Hg3STe2 (I-4m2) / GGA-PBE (remark: doubtful) / ΔEf -0.12 eV atom⁻¹
Se4 Sn1 Ti1, isolated sheet / GGA-PBEsol / ΔEf -0.66 eV atom⁻¹
magnesium antimonide (No. 224) / PBE+D4 (remark: doubtful: it includes the strain energy of another functional's geometry) / ΔEf -0.26 eV atom⁻¹ [lab value: Mg3Sb2 (P-3m1): formation enthalpy = -68 kcal/mol, or -0.59 eV/atom]
Hf2Zr4C3N3 (Cm) / MACE-MPA-0 (machine-learned potential) / ΔEf -1.42 eV atom⁻¹
Hf1 Se5 W1 (No. 107) / LDA (remark: doubtful: it includes the strain energy of another functional's geometry) / ΔEf -0.06 eV atom⁻¹
C5 Ti8 (No. 166) / GGA-PBE / ΔEf -0.79 eV atom⁻¹
As1 Ga1 In1 Sb1 (No. 24) / SevenNet-0 (machine-learned potential) / ΔEf -0.19 eV atom⁻¹
Ba2SnPbO6 (P4/mmm) / BLYP / ΔEf -1.96 eV atom⁻¹
Mn1 P2 V1 (No. 164) / PET-OMat-S (machine-learned potential) / ΔEf -0.67 eV atom⁻¹
Ge3 Pb1 (No. 115) / GGA-PBE / ΔEf 0.18 eV atom⁻¹
C1 N2 Nb3 (No. 12) / PET-MAD-S 1.6 (machine-learned potential) / ΔEf -1.03 eV atom⁻¹
Cd1 Mn3 Te4 (No. 164) / MACE-MPA-0 (machine-learned potential) / ΔEf -0.18 eV atom⁻¹
Al1 Au1 Li2 N2 (No. 31) / GGA-PBEsol (remark: doubtful: it includes the strain energy of another functional's geometry) / ΔEf -0.41 eV atom⁻¹
AuCu5Cl6 (R3) / PET-OMat-S (machine-learned potential) / ΔEf -0.43 eV atom⁻¹
AuAgTl6 (R-3m) / GGA-PBE / ΔEf 0.09 eV atom⁻¹
Cd3 O6 Sc2 (No. 160) / SevenNet-0 (machine-learned potential) / ΔEf -2.11 eV atom⁻¹
Hf3 Pt1 S3 Se5 (No. 156) / MACE-MPA-0+D3(BJ) (machine-learned potential) / ΔEf -1.26 eV atom⁻¹
Ga3 O6 Ti1 (No. 146) / MACE-MPA-0 (machine-learned potential) / ΔEf -2.22 eV atom⁻¹
alpha-molybdenum trioxide (No. 62) / LDA (remark: doubtful: it includes the strain energy of another functional's geometry) / ΔEf -2.25 eV atom⁻¹ [lab value: formation enthalpy = -745.3 kJ/mol, or -1.931 eV/atom (298 K, Kubaschewski thermochemical tables)]
PbSi2Ge3 (Cm) / GGA-PBE / ΔEf 0.17 eV atom⁻¹
Al2 N4 Sc1 Y1 (No. 10) / optB88-vdW / ΔEf -1.62 eV atom⁻¹
Cu1 Nb1 O7 Se2 (No. 63) / SCAN (remark: doubtful: it includes the strain energy of another functional's geometry) / ΔEf -1.43 eV atom⁻¹
WMoO6 (P21/m), P21/m order with 0% unlike pairs / rev-vdW-DF2 / ΔEf -2.15 eV atom⁻¹
RuPtIr4Si6 (I-42m) / PET-OMat-S (machine-learned potential) (remark: doubtful: it relaxed to a cell whose proportions differ from the given one's by over 8%) / ΔEf -0.36 eV atom⁻¹
Bi1 Ta1 Te4 (No. 187) / PBE+D3(BJ) / ΔEf -0.09 eV atom⁻¹
La3 O12 Sb5 (No. 217) / MACE-MPA-0 (machine-learned potential) / ΔEf -2.38 eV atom⁻¹
Pb3 Si5 (No. 156) / PET-MAD-S 1.6 (machine-learned potential) / ΔEf 0.32 eV atom⁻¹
Mo6BC3 (Amm2) / r²SCAN / ΔEf 0.10 eV atom⁻¹
disilicon dinitride oxide (No. 44) / r²SCAN / ΔEf -1.84 eV atom⁻¹ [lab value: Si2N2O (sinoite, Cmc21): formation enthalpy = -1.84 eV/atom (298.15 K)]
Ge1 Pd6 Si5 (No. 99) / GGA-PBEsol / ΔEf -0.56 eV atom⁻¹
S4 Se3 Zn7 (No. 160), R3m configuration, 43% heteroatomic pairs / GGA-PBE (remark: doubtful: it includes the strain energy of another functional's geometry) / ΔEf -0.74 eV atom⁻¹
Ge3 Sc2 Te6 (No. 160) / GGA-PBEsol (remark: doubtful: it includes the strain energy of another functional's geometry) / ΔEf -0.56 eV atom⁻¹